Computed values

Calculations on ErPdAs2 [P4/nmm] (keeping the UPdAs2 lattice) with DFT (PBEsol) yield a magnetic moment of 0.6 μB per atom.

With r2SCAN meta-GGA, we obtain for Cd2HfTiO6 [R3] (+3% strain along [0001], no Poisson relaxation) an electron effective mass of 0.79 electron masses.

With GFN1-xTB (tight binding), we obtain for simple hexagonal Si [P6/mmm] (unrelaxed symmetry: Cmcm) a volume of 17 Å³ per atom. Experimentally, Si (Fd-3m) has a volume of 20.02 Å³/atom (298 K, diffraction).

Calculations on Se [P3121] with r2SCAN meta-GGA (remark: doubtful: it relaxed to a cell whose proportions differ from the given one's by over 8%) yield a calculated smallest direct gap of 1.519 eV. As measured, Se (P3121) has a smallest direct gap of 1.95 eV (at an unstated temperature).

Calculations on TaNb3As2Sb2 [Cm] with PET-MAD-S 1.6 (machine-learned potential) yield a formation energy of -0.4 eV per atom.

With HSE12, we obtain for MnRu [Pm-3m] (remark: doubtful) a density of states within about 0.2 eV of the Fermi level of 0.351 states/eV per atom, a spin polarisation near the Fermi level of 35.09 % and a largest spin moment on one atom of 3.964 μB.

Calculations on C3H6N10Te3 [P1] (at 2 GPa) with MS-B86bl yield a density of states within about 0.4 eV of the Fermi level of 0.131 states/eV per atom.

With HSE06 hybrid DFT, we obtain for GaAl5P5As [P3m1] (under biaxial strain of -2.4% in the (0001) plane) a calculated smallest direct gap of 2.889 eV, a hole mass (harmonic mean over directions) of 0.376 m_e, an energy relative to the unstrained cell of 15.66 meV/atom and a mean in-plane stress, positive in tension of -5.192 GPa.

Calculations on Ti2Nb2MoNi [P4mm] (under biaxial strain of +3% in the (110) plane) with HISS yield a density of states within about 0.2 eV of the Fermi level of 0.750 states/eV per atom.

Calculations on VNi3Se4 [Imm2] with PET-OMat-S (machine-learned potential) yield a volume of 20 Å³ per atom.

With DFT (PBEsol), we obtain for Co2Pd2Mn [I4mm] a density of states within about 0.2 eV of the Fermi level of 0.995 states/eV per atom, a spin polarisation near the Fermi level of -10.22 % and a largest spin moment on one atom of 3.366 μB.

Calculations on V3Ta2Al [P4/mmm] with HSE06 hybrid DFT yield a formation energy of -0.1 eV per atom.

With r2SCAN meta-GGA, we obtain for IrGa2O6 [Pnnm] (uniaxial [100] strain of -2%) a longest distance from Ir to its first shell of neighbours of 1.958 Å and a mean transverse strain of 0.420 %.

Calculations on Mg3CdF8 [Cmmm] (under biaxial strain of +3% in the (100) plane) with DFT (PBEsol) yield a volume of 13 Å³ per atom.

Calculations on Hf3ZrCN2 [R3m] (+4.5% strain along [11-20], no Poisson relaxation) with DFT (PBEsol) yield a mean distance to the nearest neighbour of 2.234 Å, a shortest distance from C to its first shell of neighbours of 2.229 Å and a longest distance from C to its first shell of neighbours of 2.331 Å.

With DFT (PBEsol), we obtain for Sr2CuF8 [C2/m] a magnetic moment of 0.1 μB per atom.

Calculations on Nb4Co3Ni3Ga2 [Pm] with HSE06 hybrid DFT yield a formation energy of -0.1 eV per atom.

Calculations on XeC2O4F2 [C2/m] (-4.5% biaxial strain in the (100) plane) with HSE12 (remark: doubtful) yield a hole mass (harmonic mean over directions) of 3.219 m_e.

With SevenNet-l3i5+D3(BJ) (machine-learned potential), we obtain for Cu5FCl4 [I4/mmm] (remark: without LO-TO splitting) a highest zone-center phonon of 260 cm⁻¹.

Calculations on Cd3SSe2 [P3m1] with r2SCAN meta-GGA yield an electron effective mass of 0.11 electron masses.

Calculations on Pd8Ni3Pt [P1] (uniaxial [100] strain of -1.6%) with HSE06 hybrid DFT yield a calculated band gap of 0.0 eV.

Calculations on CaTi2O4 [Cmcm] (-0.5% biaxial strain in the (001) plane) with r2SCAN meta-GGA yield a volume of 11 Å³ per atom. Experiment gives unstrained CaTi2O4 (Cmcm) a volume of 10.87 Å³/atom (diffraction).

Calculations on SrTi2O4 [Cmcm] with DFT (PBEsol) yield a volume of 11 Å³ per atom.

Calculations on PAt3 [R-3] with DD-PBE0 yield a calculated smallest direct gap of 1.773 eV.